compound & space group & system & functional & remark & result & expt. \\
\hline
Ag$_{4}$C$_{2}$SO$_{5}$ & No. 6 & - & HSE06 & - & computed band gap E$_{g}$ 1.66 eV & - \\
ordered AlAs$_{0.75}$Sb$_{0.25}$ & No. 38 & - & LDA & doubtful: it includes the strain energy of another functional's geometry & E$_{form}$ -0.35 eV/atom & - \\
Ti2Mn2Al3Ga & I4mm & - & PBEsol & - & bulk modulus B$_{0}$ 131 GPa & - \\
CaZnP & C2/m & +3% uniaxial strain along [010] & r2SCAN & - & cell volume per atom 21.3 Å^3/atom & - \\
rock salt BaSe & No. 225 & - & PET-OMAD-S (machine-learned potential) & without LO-TO splitting & top zone-centre optical mode 106 1/cm & highest zone-centre phonon = 100 cm⁻¹ (infrared reflection TO mode) \\
TlMgInI2Br4 & C2 & - & PET-OMAD-S+D3(BJ) (machine-learned potential) & without LO-TO splitting & top zone-centre optical mode 255 1/cm & - \\
Ba3MgO & Pm-3m & +2% biaxial strain in the (001) plane & PBEsol & - & lowest zone-center optical phonon frequency (negative if imaginary) -51.68 1/cm & - \\
GaAl$_{6}$P$_{4}$As$_{3}$ & No. 160 & biaxially strained by +2% in the (11$\bar{2}$0) plane & HSE06 & - & computed min. direct gap 2.264 eV & - \\